compound  space group  functional  volume [Å³/atom]  experiment
AlCdP$_3$Si  P2$_1$, monoclinic  r²SCAN+rVV10  21  -
tin niobium oxide (SnNb$_2$O$_6$)  P3, trigonal  r2SCAN  14  SnNb2O6 (C2/c): volume 12.87 Å³/atom (diffraction)
yttrium copper silicide (YCuSi)  P6$_3$/mmc, hexagonal  r2SCAN  19  volume 18.49 Å³/atom (diffraction)
ytterbium nickel arsenide (YbNi$_2$As$_2$)  P4/nmm, tetragonal  r2SCAN  16  -
sodium magnesium ruthenium hydride (Na$_2$MgRuH$_6$)  Fm-3m, cubic  r2SCAN  10  -
tantalum antimonide (Ta$_4$Sb)  P4/nmm, tetragonal  r2SCAN  20  -
Br$_2$S$_2$Ta  C2/m, monoclinic  r2SCAN  26  -
Ti-Al compound TiAl$_{12}$  R-3, rhombohedral  r2SCAN  16  -